DFT results

hybrid DFT (HSE06) run on Ir₂Ag (I4/mmm, tetragonal) finished: mean atomic volume = 15.2 Å^3/atom
PET-OMat-S (machine-learned potential) run on CdSiN2 (I-42d), at 10 GPa finished: mean atomic volume = 11.5 Å^3/atom
DFT (PBEsol) run on Ru₄AlSn₃ (Im-3m, cubic) finished: mean atomic volume = 15.5 Å^3/atom
DFT (r2SCAN) run on CoP (cobalt monophosphide) (Pnma, orthorhombic) finished: mean atomic volume = 11.2 Å^3/atom [measured: volume = 11.66 Å³/atom (diffraction)]
SCAN+rVV10 run on ScAuO₃ (Cmmm, orthorhombic) finished: mean atomic volume = 12.7 Å^3/atom
SevenNet-l3i5 (machine-learned potential) run on TiV₂C (Cmcm, orthorhombic) (remark: doubtful: it relaxed to a cell whose proportions differ from the given one's by over 8%) finished: mean atomic volume = 11.4 Å^3/atom
hybrid DFT (HSE06) run on KTaO₃ (potassium tantalate) (Cmmm, orthorhombic) finished: mean atomic volume = 13.4 Å^3/atom [measured: KTaO3 (Pm-3m): volume = 12.69 Å³/atom (298 K, diffraction)]
DFT (PBEsol) run on LaInTe₂ (R3m, rhombohedral), ε_[11-20] = +1%, uniaxial finished: mean atomic volume = 36.0 Å^3/atom
DFT (r2SCAN) run on ordered Ge₀.₉Si₀.₁ (I-4, tetragonal) finished: mean atomic volume = 22.5 Å^3/atom
PET-MAD-S 1.6 (machine-learned potential) run on CdHgSSe (Pmm2, orthorhombic) finished: mean atomic volume = 27.5 Å^3/atom
r2SCAN+SOC run on NbW₂Au₃ (P4/mmm, tetragonal) finished: mean atomic volume = 16.5 Å^3/atom
DFT (r2SCAN) run on ordered PbSi₀.₂₅Ge₀.₇₅ (P3m1, trigonal), biaxial ε∥ = -1.5%, (10-10) plane finished: mean atomic volume = 30.7 Å^3/atom
SOGGA run on YZrAl₄ (F-43m, cubic) finished: mean atomic volume = 18.4 Å^3/atom
DFT (r2SCAN) run on Ag₂B₂SeTe₃ (C2, monoclinic) finished: mean atomic volume = 22.9 Å^3/atom
TM run on TaPd6Al (P4/mmm) finished: mean atomic volume = 14.7 Å^3/atom
DFT (r2SCAN) run on wurtzite cadmium oxide, biaxial ε∥ = +4.5%, (10-10) plane finished: mean atomic volume = 16.5 Å^3/atom [measured: unstrained CdO (Fm-3m): volume = 12.94 Å³/atom (diffraction)]
DFT (PBEsol) run on La4Sc (R-3m), at 2 GPa finished: mean atomic volume = 29.7 Å^3/atom
DFT (PBEsol) run on rock-salt indium monoselenide finished: mean atomic volume = 24.4 Å^3/atom
MACE-MPA-0 (machine-learned potential) run on Nb4CN3 (P2/m) finished: mean atomic volume = 10.9 Å^3/atom
AM05 run on SrNbNO₂ (P4mm, tetragonal) finished: mean atomic volume = 13.7 Å^3/atom
vdW-DF2 run on CrCo2 (P63/mmc) finished: mean atomic volume = 11.5 Å^3/atom
hybrid DFT (HSE06) run on MoRuGe (P-6m2, hexagonal) finished: mean atomic volume = 14.3 Å^3/atom
DFT (PBEsol) run on TaNbCo₃Cu (R3m, rhombohedral), biaxial ε∥ = +1.5%, (0001) plane finished: mean atomic volume = 12.7 Å^3/atom
SevenNet-l3i5+D3(BJ) (machine-learned potential) run on HfSn₃O₈ (P-4m2, tetragonal) finished: mean atomic volume = 14.0 Å^3/atom
PET-OMat-S (machine-learned potential) run on Sc₂SnP (Cmcm, orthorhombic) finished: mean atomic volume = 21.6 Å^3/atom
MACE-MPA-0 (machine-learned potential) run on LiZn₂InSe₄ (I-42m, tetragonal) finished: mean atomic volume = 25.2 Å^3/atom
hybrid DFT (HSE06) run on Cs₂YAgBr₆ (Fm-3m, cubic) finished: mean atomic volume = 36.4 Å^3/atom
PET-OMat-S (machine-learned potential) run on BaIrNiCu (R3m, rhombohedral), biaxial ε∥ = +1.6%, (0001) plane finished: mean atomic volume = 21.9 Å^3/atom
PET-OMAD-S (machine-learned potential) run on ordered Sn₀.₂₅Si₀.₂₅Ge₀.₅ (R3m, rhombohedral) finished: mean atomic volume = 24.7 Å^3/atom
r2SCAN+rVV10 run on SnGeBi2Te5 (R3m) finished: mean atomic volume = 33.0 Å^3/atom
LAK run on ST12 germanium finished: mean atomic volume = 22.6 Å^3/atom [measured: volume = 20.45 Å³/atom (diffraction)]
MACE-MPA-0 (machine-learned potential) run on EuMn2Sb2 (P3m1) finished: mean atomic volume = 27.6 Å^3/atom [measured: EuMn2Sb2 (P-3m1): volume = 27.71 Å³/atom (diffraction)]